{"formula": "hexagonal diamond silicon", "sg": "P6₃/mmc", "xc": "MACE-MPA-0 (machine-learned potential)", "V/N [Å^3/atom]": 20.6, "measured": "Si (Fd-3m): volume = 20.02 Å³/atom (diffraction)"}
{"formula": "ordered BiSbSe₁.₅Te₁.₅", "sg": "Cm", "xc": "DFT (PBE)", "V/N [Å^3/atom]": 33.2}
{"formula": "ordered Ta₀.₅Nb₀.₅VO₅", "sg": "P1", "xc": "DFT (PBEsol)", "V/N [Å^3/atom]": 12.9}
{"formula": "ordered K₁.₅Rb₀.₅NiO₂", "sg": "Amm2", "xc": "DFT (PBE)", "V/N [Å^3/atom]": 21.5}
{"formula": "SrIn₂SbP", "sg": "P6₃mc", "xc": "MACE-MPA-0 (machine-learned potential)", "V/N [Å^3/atom]": 31.0}
{"formula": "AgGaTe2", "sg": "I-42d", "xc": "DFT (PBEsol)", "V/N [Å^3/atom]": 29.8, "measured": "volume = 29.51 Å³/atom (diffraction)"}
{"formula": "Th₃Si₂", "sg": "P4/mbm", "xc": "DFT (r2SCAN)", "V/N [Å^3/atom]": 25.7, "measured": "volume = 25.50 Å³/atom (diffraction)"}
{"formula": "Hf₆Al₂CN", "sg": "C2/m", "xc": "DFT (r2SCAN)", "V/N [Å^3/atom]": 17.0}
{"formula": "rock-salt sodium hydride", "xc": "PBEsol+D3(BJ)", "V/N [Å^3/atom]": 12.9, "measured": "volume = 14.53 Å³/atom (diffraction)"}
{"formula": "CoNiSi4", "sg": "Pmmn", "xc": "DFT (PBEsol)", "V/N [Å^3/atom]": 12.6}
{"formula": "InAgTe₂", "sg": "P4̄2₁m", "xc": "DFT (PBE)", "V/N [Å^3/atom]": 29.9, "measured": "InAgTe2 (I-42d): volume = 33.02 Å³/atom (diffraction)"}
{"formula": "ordered AlAs₀.₅P₀.₅", "sg": "P4̄m2", "xc": "PBEsol+D3", "V/N [Å^3/atom]": 21.7}
{"formula": "ordered Al₀.₂₅In₀.₇₅", "sg": "Pm3̄m", "xc": "PET-MAD-S 1.6 (machine-learned potential)", "V/N [Å^3/atom]": 23.5}
{"formula": "Al₄HfZrC₅", "sg": "R3m", "xc": "PET-MAD-S 1.6 (machine-learned potential)", "V/N [Å^3/atom]": 11.9}
{"formula": "PbCdSeTe", "sg": "R3m", "xc": "PET-OMat-S (machine-learned potential)", "V/N [Å^3/atom]": 29.3}
{"formula": "LiPt₂Sn", "sg": "P6₃/mmc", "xc": "SevenNet-0 (machine-learned potential)", "V/N [Å^3/atom]": 18.0}
{"formula": "ordered Sc₀.₅In₀.₂₅Al₀.₁₂₅Ga₀.₁₂₅N", "sg": "Fmm2", "xc": "MACE-MPA-0 (machine-learned potential)", "V/N [Å^3/atom]": 11.3}
{"formula": "alpha-NiS", "sg": "P63/mmc", "xc": "PET-OMat-S (machine-learned potential)", "V/N [Å^3/atom]": 13.3, "measured": "volume = 13.60 Å³/atom (diffraction)"}
{"formula": "TiRuO₄", "sg": "Cmmm", "xc": "DFT (PBEsol)", "V/N [Å^3/atom]": 10.4}
{"formula": "Sn3GeSi8", "sg": "P1", "xc": "GFN1-xTB (tight binding)", "V/N [Å^3/atom]": 24.2}
{"formula": "Sr3Zr2RuO9", "sg": "P-3m1", "xc": "MACE-MPA-0 (machine-learned potential)", "V/N [Å^3/atom]": 14.0}
{"formula": "CsRbCd2Br6", "sg": "Fm-3m", "xc": "DFT (PBEsol)", "V/N [Å^3/atom]": 32.8}
{"formula": "MoAl₅", "sg": "P6₃22", "xc": "EAM (force field)", "V/N [Å^3/atom]": 17.0, "measured": "volume = 15.43 Å³/atom (diffraction)"}
{"formula": "ordered Al₀.₅In₀.₅BO₃", "sg": "R3̄", "xc": "MACE-MPA-0 (machine-learned potential)", "V/N [Å^3/atom]": 9.4}
{"formula": "ordered SiSe₀.₅S₁.₅", "sg": "C2", "xc": "PET-OMat-S (machine-learned potential)", "V/N [Å^3/atom]": 24.4}
{"formula": "ordered Na₀.₅Li₀.₅Ta₀.₇₅Nb₀.₂₅O₃", "sg": "R3", "xc": "DFT (PBEsol)", "V/N [Å^3/atom]": 11.3}
{"formula": "ordered AgBr₀.₅I₀.₅", "sg": "C2/m", "xc": "DFT (PBE)", "V/N [Å^3/atom]": 27.2}
{"formula": "Ru₃Ir", "sg": "Pm3̄m", "xc": "PET-OMAD-S (machine-learned potential)", "V/N [Å^3/atom]": 13.5}
{"formula": "tetragonal strontium titanate", "xc": "PET-OMat-S (machine-learned potential)", "V/N [Å^3/atom]": 12.2, "measured": "volume = 11.84 Å³/atom (diffraction)"}
{"formula": "InAlZnO₄", "sg": "Cm", "xc": "WC", "V/N [Å^3/atom]": 11.3}
{"formula": "Mn3CoIr2Ge6", "sg": "Cmmm", "xc": "DFT (PBEsol)", "V/N [Å^3/atom]": 15.2}
{"formula": "cesium magnesium bromide", "sg": "P6₃/mmc", "xc": "PET-OMat-S (machine-learned potential)", "V/N [Å^3/atom]": 35.1}